Calculated properties

Q: What does r²SCAN give for CsNO3 [Pmmn] (+2% biaxial strain in the (100) plane, other dimensions held)?
A: The mean distance to the nearest neighbour is 1.652 Å, the shortest distance from N to its first shell of neighbours is 1.255 Å and the longest distance from N to its first shell of neighbours is 1.258 Å.

Task: estimate the TASK result for SnGeSi4 [Imm2].
Answer: mean electron effective mass 0.29 electron masses

Task: estimate the SOGGA11 result for argutite (germanium dioxide) (shear strain of +4.5% between the [001] and [110] directions).
Answer: lowest optical phonon at the zone centre (negative if imaginary) 160.4 cm⁻¹, mean electronic relative permittivity 4.128 and long-wavelength refractive index (mean over directions) 2.032
As measured, unstrained GeO2 (P42/mnm) has an electronic permittivity of 4.4 (along c). As measured, unstrained GeO2 (tetragonal, rutile, P42/mnm) has a refractive index of 2.05.

Q: What does r²SCAN give for Ga4Ni3CoGe4 [I-42m] (uniaxial strain ε = -1.2% along [110])?
A: The theoretical band gap is 0.00 eV.

Q: What does HSE give for 9R-barium metasilicate (+1.2% biaxial strain parallel to (11-20))?
A: The theoretical smallest direct gap is 5.396 eV.

Task: estimate the r²SCAN result for V [Im-3m] (started as R-3m).
Answer: volume 13.3 Å³ per atom
Experimentally, it has a volume of 13.78 Å³/atom (diffraction).

Task: estimate the DFT-LDA result for RuLa3Sb [Pm-3m].
Answer: density of states within about 0.2 eV of the Fermi level 0.901 states/eV per atom

Q: What does GGA-PBEsol give for AgKTe [P6_3/mmc]?
A: The elastic Debye temperature is 189.3 K.

Task: estimate the HISS+SOC result for Mo2SiGe3 [Amm2].
Answer: density of states within about 0.2 eV of the Fermi level 0.048 states/eV per atom

Q: What does SOGGA give for CuSnGe [F-43m]?
A: The bulk modulus is 88 GPa.

Q: What does vdW-DF-cx give for Sr2CrWO6 [I4/m] (remark: doubtful: it includes the strain energy of another functional's geometry)?
A: The formation energy is -2.84 eV per atom.

Task: estimate the HSE result for Sr2CaPbS4 [P2/m].
Answer: theoretical band gap 3.13 eV

Q: What does GGA-PBEsol give for Ir2RhTa [P4/mmm]?
A: The formation energy is -0.68 eV per atom.

Task: estimate the MACE-MPA-0 (machine-learned potential) result for Cs2PdPt2Se4 [Fmmm].
Answer: formation energy -0.76 eV per atom

Q: What does GGA-PBEsol give for BaZn [Pm-3m]?
A: The electron-phonon coupling constant λ is 0.532 and the electrons' mean free path at 300 K is 5.650 nm.

Q: What does HSE give for Cu2CaSi [P6_3/mmc]?
A: The formation energy is -0.31 eV per atom.

Task: estimate the SCAN+rVV10 result for Ta2O5 (tantalum pentoxide) [Cmmm].
Answer: volume 13.7 Å³ per atom
Experiment gives Ta2O5 (Pmmm) a volume of 12.73 Å³/atom (diffraction).

Q: What does GGA-PBEsol give for Zn2PbSiN4 [Pm]?
A: The volume is 12.5 Å³ per atom.

Task: estimate the DFT-LDA result for ordered PbSe0.8Te0.2 [C2/m].
Answer: formation energy -0.48 eV per atom

Task: estimate the GGA-PBEsol result for SnSi5C4Ge2 [P3m1].
Answer: volume 14.1 Å³ per atom

Q: What does SevenNet-l3i5 (machine-learned potential) give for Y6Al2O [Fm-3m]?
A: The shear modulus (Hill average) is 19.57 GPa, the Young's modulus (Hill average) is 52.66 GPa, the elastic constant C11 is 71.77 GPa, the elastic constant C12 is 49.17 GPa, the elastic constant C44 is 28.28 GPa and the Poisson's ratio (Hill average) is 0.345.

Task: estimate the DFT-LDA result for BiIn2LaS4 [P2/m].
Answer: theoretical band gap 0.29 eV

Q: What does r²SCAN give for Sn2CdBa3O8 [Pm]?
A: The formation energy is -2.22 eV per atom.

Q: What does r²SCAN give for Pb4CdS3Se2 [I4mm] (+0.75% biaxial strain in the (110) plane) (remark: without LO-TO splitting)?
A: The highest zone-center phonon frequency is 219 cm⁻¹.